Calculated properties

Q: What does PBEsol give for Ho2CP2O2 (space group C2/m, #12)?
A: The V/N is 16.9 Å^3/atom.

Q: What does PET-OMAD-S (machine-learned potential) give for In4Au6Pd5Cu (space group Fmmm, #69)?
A: The V/N is 16.4 Å^3/atom.

Q: What does LDA give for HfTe5 (space group Cm, #8)?
A: The V/N is 29.9 Å^3/atom.
In the lab, HfTe5 (Cmcm) shows a volume of 32.95 Å³/atom (diffraction).

Task: estimate the PET-OMat-S (machine-learned potential) result for Pd4Lu (space group I4/m, #87).
Answer: V/N 16.8 Å^3/atom

Task: estimate the PET-MAD-S 1.6 (machine-learned potential) result for BiAgCs2Br6 (space group Fm-3m, #225).
Answer: V/N 36.4 Å^3/atom

Task: estimate the vdW-DF3-opt1 result for Sr2Zn2In3Ga3 (space group C2).
Answer: V/N 22.9 Å^3/atom

Q: What does r2SCAN give for Ag2La4O (space group I4/mmm, #139)?
A: The V/N is 27.6 Å^3/atom.

Task: estimate the MACE-MPA-0 (machine-learned potential) result for Sc2BiS (space group R-3m).
Answer: V/N 21.9 Å^3/atom

Q: What does PBEsol give for TaScN2 (space group P6_3/mmc, #194)?
A: The V/N is 10.5 Å^3/atom.

Q: What does PBEsol give for La4CaN4 (space group I4/m, #87)?
A: The V/N is 19.7 Å^3/atom.

Task: estimate the SOGGA result for MgRaPH (space group P3m1, #156).
Answer: V/N 21.4 Å^3/atom

Task: estimate the PET-OMat-S (machine-learned potential) result for URb2O4 (space group I4/mmm, #139).
Answer: V/N 19.5 Å^3/atom